At the HISS level, Si₄CSn₂Ge (#8) shows a calculated band gap of 0.00 eV.
At the DD-r2SCANH level, a Sb_Si center in Ag₂ZnSiTe₄ (#82) (12.5% Sb) (remark: doubtful) shows a calculated widest gap near the Fermi level of 0.535 eV and a calculated gap between filled and empty levels of 0.535 eV.
According to r2SCAN, Y2IrAuC (P4/mmm) has a lattice constant a of 5.008 Å and a lattice constant c of 3.836 Å.
According to HISS, the (001) surface of PdSbF6 (Fm-3m) (8.3 Å film) has a calculated band gap of 0.00 eV.
At the r2SCAN level, a neutral O interstitial in La2ScFeO6 (P-1) (30-atom cell) (remark: not the ground state) shows a net spin moment of the cell of 15 μB and a largest spin moment on one atom of 4.100 μB.
In the lab, MgS (Fm-3m) shows a volume of 17.61 Å³/atom (diffraction). At the AFQMC level, magnesium sulfide (MgS) (#216) shows a volume of 22.5 Å³/atom.
At the WC level, a Cd_In center (next to 1 Ag, 6 In and 4 Ni) in Ni₅AgIn₉ (#157) (11.1% Cd) shows a density of states within about 0.4 eV of the Fermi level of 0.346 states/eV per atom.
At the MACE-MPA-0 (machine-learned potential) level, the (100) facet of ScZrTiAl (#129) (8.3 Å film) shows a surface energy of 1.42 J/m2.